Simulation summary

According to PET-MAD-S 1.6 (machine-learned potential), rhombohedral Sr₄P₂ClI [R3̄m] has a shear modulus (Hill average) of 19.88 GPa, a Young's modulus (Hill average) of 49.23 GPa, an elastic constant C11 of 64.67 GPa, an elastic constant C12 of 19.81 GPa, an elastic constant C13 of 17.50 GPa and an elastic constant C33 of 46.77 GPa. At the rVV10 level, tetragonal UAsSe [P4/nmm] shows a volume of 23.5 Å³ per atom. As measured, UAsSe (P4/nmm) has a volume of 22.11 Å³/atom (diffraction). According to DFT (PBEsol), orthorhombic GaHfB₄ [Immm] (lattice parameters set to AlGaB₄ values) has a reflectance at 589 nm of 49.27 %, a refractive index at 589 nm of 3.095, an extinction coefficient at 589 nm of 2.763, a refractive index at 193 nm of 1.846 and an extinction coefficient at 193 nm of 2.373. According to hybrid DFT (HSE06), Na2AgF3 [P-3m1] has a lattice constant a of 3.319 Å, a lattice constant c of 8.477 Å, a density of 4.329 g/cm³ and a mean distance to the nearest neighbour of 2.349 Å. At the DFT (r2SCAN) level, rhombohedral Hf₂MgC [R3m] shows a bulk modulus of 104 GPa. According to DFT-LDA, Ta2WAl [P4/mmm] (remark: without LO-TO splitting) has a top optical phonon of 311 cm⁻¹. At the SevenNet-0 (machine-learned potential) level, hexagonal BiSnRb [P6₃mc] shows a shear modulus (Hill average) of 6.21 GPa, a Young's modulus (Hill average) of 15.72 GPa, an elastic constant C11 of 21.43 GPa, an elastic constant C12 of 8.03 GPa, an elastic constant C13 of 6.11 GPa and an elastic constant C33 of 17.97 GPa. At the r2SCAN+rVV10 level, trigonal SnZrPtSe₆ [P3̄1c] shows a mean electron mass of 0.77 electron masses.